First-principles data

compound	symmetry	case	measured	functional	remark	result
In2SSnTe2	P3m1	with the lattice vectors of In2GeSTe2	-	DFT-PBEsol	-	min. optical phonon freq. at Γ (imag. as negative) 68.19 cm⁻¹
MoP	P-6m2	+1.5% biaxial strain in the (11-20) plane	unstrained MoP (P-6m2): volume 14.35 Å³/atom (diffraction)	DFT-PBEsol	-	atomic volume 14.4 Å³/atom
LuO4Sb	I41/a	-	-	DFT-PBEsol	doubtful: two programs disagree under PBEsol	min. optical phonon freq. at Γ (imag. as negative) 40.07 cm⁻¹
Pt2Y3Zn	P4/mmm	-	-	DFT-r2SCAN	-	D_calc 9.278 g/cc; mean nearest-neighbor separation 3.016 Å; a-axis length 3.534 Å; length of lattice vector c 10.35 Å; mean distance between the platinum site and the 8 closest atoms 3.016 Å
Si6VW2	Fmmm	-	-	DFT-r2SCAN	-	average DOS within approximately ±0.2 eV of the Fermi level 0.296 states/eV per atom
Ge2Sn4SiC	Amm2	-	-	DFT (LDA)	-	average DOS within approximately ±0.2 eV of the Fermi level 0.155 states/eV per atom
Mn5Mo	C2/m	-	-	DFT-PBEsol	-	isotropic aggregate V_P 6.376 km s⁻¹; polycrystalline shear wave velocity 3.056 km s⁻¹; Debye temperature (elastic) 453.9 K
F2TeTh	Pmmn	-	-	MS0	doubtful	hole effective mass (harmonic mean over directions) 0.510 m_e